B2 PdCu, point defect Re_Pd, 1/16 substitution; r²SCAN (remark: doubtful); density of states N(E) averaged over approximately E_F ± 0.4 eV 0.692 states/eV per atom
VNbO4 (space group Pmma), W substituting for Nb, 1 in 4; GGA-PBEsol (remark: doubtful: the moment doesn't fit the electron count, so bands are partly filled on this k-mesh); density of states N(E) averaged over approximately E_F ± 0.4 eV 0.391 states/eV per atom; spin polarisation near the Fermi level 22.37 %; net magnetic moment of the simulation cell (spin only) 7.941 μB; maximum local spin moment 1.246 μB
Au8Al3 (space group R-3c, No. 167), point defect Ge_Al (site 3 of 3), 1/12 substitution; r2SCAN+SOC; density of states N(E) averaged over approximately E_F ± 0.4 eV 0.209 states/eV per atom
Mg3Pd4Al2 (space group P-3m1, No. 164), neutral point defect v_Mg (8-fold site), 36 atoms per supercell; r2SCAN+SOC; density of states N(E) averaged over approximately E_F ± 0.4 eV 0.374 states/eV per atom
Co2FeAl (space group Fm-3m); DFT-LDA; density of states N(E) averaged over approximately E_F ± 0.4 eV 0.620 states/eV per atom; spin polarisation near the Fermi level -30.40 %; maximum local spin moment 2.634 μB; vs measured: CoFe0.5Al0.5 (Pm-3m): ordered moment = 2.68 μB (film, 10 nm, for Fe, 300 K, XMCD sum rules)
PdCuZnAl (space group P4mm, No. 99), neutral point defect Al_Pd, 32 atoms per supercell; vdW-DF3-opt2; density of states N(E) averaged over approximately E_F ± 0.4 eV 0.272 states/eV per atom
ScCu5 (space group F-43m, No. 216); HSE12s; density of states N(E) averaged over approximately E_F ± 0.4 eV 0.422 states/eV per atom
MnIrPt2 (space group P4/mmm, No. 123), neutral point defect Mn_Pt, 32 atoms per supercell; OFR2; density of states N(E) averaged over approximately E_F ± 0.4 eV 0.835 states/eV per atom; spin polarisation near the Fermi level 5.68 %; net magnetic moment of the simulation cell (spin only) 2.829 μB; maximum local spin moment 3.689 μB